First-principles data

At the revPBE level, rock salt CsF (Fm-3m) shows an electron band mass of 0.43 m₀.

At the r2SCAN level, rhombohedral In2O3 shows a density of 7.230 g/cm3, a mean NN distance of 2.130 Å, a lattice parameter along the a axis of 5.508 Å, a c-axis length of 14.56 Å and a minimum pair distance r_min around In sites of 2.130 Å. Measurements on it find a density of 7.311 g/cm³ (hexagonal) and a = 5.487, c = 14.51 Å (diffraction).

According to MACE-MPA-0 (machine-learned potential), SrSnO3 (Pm-3m) (using the SrRuO3 cell parameters) has a GH of 112.6 GPa, a Hill-averaged Young's modulus of 289.9 GPa, an elastic stiffness constant C11 of 431.1 GPa, an elastic stiffness constant C12 of 125.2 GPa, an elastic stiffness constant C44 of 91.54 GPa and a Hill-averaged Poisson ratio of 0.287.

At the PET-MAD-S 1.6 (machine-learned potential) level, Pb2SSe (R-3m) (-1.5% uniaxial strain along [1-100]) shows an energy relative to the unstrained structure of 0.947 meV per atom and a tension-positive uniaxial stress of -0.717 GPa.